Computed values

DFT (PBEsol) predicts that beta-Ag<sub>2</sub>Te (space group P2<sub>1</sub>/c) has a volume of 22 Å³/atom. Measurements on it find a volume of 22.58 Å³/atom (295 K, diffraction).
rev-vdW-DF2 gives NdB6 (space group Pm-3m) a volume of 10 Å³/atom. Measurements on it find a volume of 10.05 Å³/atom (diffraction).
LAK predicts that ilmenite NiTiO3 (space group R-3) has a volume of 10 Å³/atom. Experiment gives it a volume of 10.11 Å³/atom (diffraction).
DFT (PBEsol) predicts that K<sub>2</sub>CrO<sub>4</sub> (space group Pnma) has a volume of 16 Å³/atom. As measured, it has a volume of 16.84 Å³/atom (diffraction).
revPBE predicts that KB<sub>6</sub> (space group Pm-3m) has a volume of 11 Å³/atom.
rVV10 gives L12 TaRh<sub>3</sub> (space group Pm-3m) a volume of 15 Å³/atom. Measurements on TaRh3 (Pm-3m) find a volume of 14.38 Å³/atom (diffraction).
optB86b-vdW predicts that Cr<sub>2</sub>N (space group P-31m) has a volume of 10 Å³/atom. In the lab, it shows a volume of 9.97 Å³/atom (diffraction).
B3LYP gives URu2Si2 (space group I4/mmm) a volume of 17 Å³/atom. Measurements on it find a volume of 16.37 Å³/atom (diffraction).
RPBE predicts that TaMn<sub>2</sub> Laves phase has a volume of 14 Å³/atom. Experiment gives it a volume of 13.26 Å³/atom (diffraction).
r2SCAN+rVV10 predicts that crednerite CuMnO<sub>2</sub> has a volume of 11 Å³/atom. Measurements on it find a volume of 11.38 Å³/atom (diffraction).
revPBE predicts that Ruddlesden–Popper Sr3Ti2O7 (space group I4/mmm) has a volume of 13 Å³/atom. When Sr3Ti2O7 (I4/mmm) is measured, the volume is 12.92 Å³/atom (diffraction).
revPBE+D3 gives hexagonal NbSi<sub>2</sub> a volume of 14 Å³/atom. Experimentally, it has a volume of 14.60 Å³/atom (diffraction).
r2SCAN0 predicts that Bi2Hg3S2Cl8 (space group C2/m) has a volume of 27 Å³/atom. In experiments on it, the volume is 26.40 Å³/atom (293 K, diffraction).
PET-OMATPES (a learned potential that was trained on r2SCAN), at its own relaxed structure and not DFT's gives TaCl<sub>4</sub> (space group C2/m) a volume of 26 Å³/atom. When it is measured, the volume is 24.57 Å³/atom (diffraction).
DFT (PBEsol) gives CoP2 (space group P21/c) a volume of 13 Å³/atom.
vdW-DF2 predicts that BaIn<sub>2</sub>O<sub>4</sub> (space group P2<sub>1</sub>/c) has a volume of 16 Å³/atom. Experimentally, it has a volume of 14.68 Å³/atom (diffraction).
r2SCAN+rVV10 gives AgBiP2Se6 (space group R-3) a volume of 26 Å³/atom. In the lab, AgBiP2Se6 (R-3) shows a volume of 25.30 Å³/atom (293 K, diffraction).
optB88-vdW gives α-CuSCN a volume of 16 Å³/atom. In experiments on it, the volume is 16.53 Å³/atom (diffraction).
r2SCAN+D4 predicts that B1 RbI has a volume of 50 Å³/atom. In the lab, it shows a volume of 49.21 Å³/atom (diffraction).
BLYP predicts that Sr-åkermanite (Sr<sub>2</sub>MgSi<sub>2</sub>O<sub>7</sub>) (space group P-42<sub>1</sub>m) has a volume of 15 Å³/atom. Measurements on Sr2MgSi2O7 (P-421m) find a volume of 13.81 Å³/atom (293 K, diffraction).
DFT (LDA) predicts that ScAg2 (space group I4/mmm) has a volume of 17 Å³/atom.
optB88-vdW predicts that D022 VNi3 (space group I4/mmm) has a volume of 11 Å³/atom. When it is measured, the volume is 11.14 Å³/atom (diffraction).
LAK gives ZrSi2 (space group Cmcm) a volume of 17 Å³/atom. When it is measured, the volume is 16.79 Å³/atom (diffraction).
r2SCAN+U predicts that rock-salt VO (space group Fm-3m) has a volume of 10 Å³/atom. In the lab, VO (Fm-3m) shows a volume of 8.74 Å³/atom (diffraction).
DFT (PBEsol) gives orthorhombic CrB a volume of 8 Å³/atom. In experiments on it, the volume is 8.55 Å³/atom (diffraction).
DFT (PBE) gives Cs<sub>4</sub>Ge(P<sub>2</sub>Se<sub>6</sub>)<sub>2</sub> (space group Pca2<sub>1</sub>) (remark: it relaxed far from the starting structure) a volume of 36 Å³/atom. In experiments on Cs4Ge(P2Se6)2 (Pca21), the volume is 32.01 Å³/atom (293 K, diffraction).
r2SCAN0 predicts that P<sub>2</sub>Se<sub>5</sub> (space group P2<sub>1</sub>/c) has a volume of 30 Å³/atom. Experiment gives it a volume of 26.97 Å³/atom (295 K, diffraction).
HSE06+D3 gives Co<sub>3</sub>S<sub>4</sub> (space group Fd-3m) a volume of 15 Å³/atom. In experiments on it, the volume is 14.84 Å³/atom (diffraction).
vdW-DF3-opt2 predicts that CeMoO<sub>4</sub>Cl (space group Pc) has a volume of 15 Å³/atom. Measurements on it find a volume of 15.71 Å³/atom (297 K, diffraction).
r2SCAN0 gives NaFeO2 (space group Pna21) a volume of 13 Å³/atom. Experiment gives it a volume of 13.60 Å³/atom (diffraction).
HSE06+D3 gives B2 RuGa a volume of 13 Å³/atom. Experiment gives it a volume of 13.64 Å³/atom (diffraction).
DFT (PBEsol) gives CdCl<sub>2</sub> (space group R-3m) a volume of 26 Å³/atom. When it is measured, the volume is 24.94 Å³/atom (diffraction).